(C4H6O4)(CH4N2S)2 (P-1): calculated and measured properties

Volume. Calculations give 10.13 Å³/atom with r2SCAN+D3(BJ)-ATM, 10.23 Å³/atom with HSE06+D3, 10.1 Å³/atom with r2SCAN+D4, 10.02 Å³/atom with PET-OMat-S+D3(BJ) (machine-learned potential), 9.89 Å³/atom with r2SCAN+rVV10, 10.02 Å³/atom with r2SCAN+D3(BJ) and 10.01 Å³/atom with rVV10. Measurements give 10.37 Å³/atom (100 K, diffraction) and 10.85 Å³/atom (300 K, diffraction).